Zr3Sb2O3 (Cmcm) by SevenNet-l3i5 (machine-learned potential) (remark: doubtful: it relaxed to a cell whose proportions differ from the given one's by over 8%) => energy of formation -1.7 eV/atom
MnIr (Pmma) by GGA-PBEsol (remark: not the ground state; doubtful) => volume 12 Å³/atom; vs experiment: MnIr (P4/mmm): volume = 13.53 Å³/atom (diffraction)
Al3PAs2 (P3m1), +2.4% biaxial strain in the (0001) plane by HSE => theoretical band gap 2.0 eV
YIn (Cmcm) by PET-OMat-S (machine-learned potential) (remark: without LO-TO splitting) => top optical phonon 166 cm-1
YPt (P63/mmc) by GGA-PBEsol => density of states within about 0.2 eV of the Fermi level 0.410 states/eV per atom, mean Fermi velocity 6.642 10⁵ m/s
SrSiP (P4/nmm) by r²SCAN => energy of formation -0.7 eV/atom
Co3Ga2B2 (Cmmm) by r²SCAN (remark: doubtful: two programs disagree under PBEsol) => lattice constant b 16.72 Å
MgO2 (Cmcm) by DD-r²SCANH => theoretical smallest direct gap 7.001 eV; vs experiment: MgO2 (Pa-3): optical gap = 4.41 eV (nanostructure, UV-Vis absorption)